Computed values

DFT-r2SCAN predicts that UO$_{3}$ in P2/m, No. 10 has a volume of 19 Å³ per atom. Measurements on UO3 (Pm-3m) find a volume of 17.82 Å³/atom (diffraction). DFT-r2SCAN gives CrMnKSe$_{2}$ in Cccm, No. 66 a volume of 24 Å³ per atom. r²SCAN+rVV10 gives SnTlSbSe$_{3}$ in P$\bar{1}$, No. 2 a density of 6.83 g/cm³, an energy above competing phases of 10 meV/atom and a cohesive energy of 3.20 eV/atom. r²SCAN+U predicts that V$_{2}$LiO$_{5}$ in Cm, No. 8 has a density of 3.23 g/cm³ and an energy above competing phases of 66 meV/atom.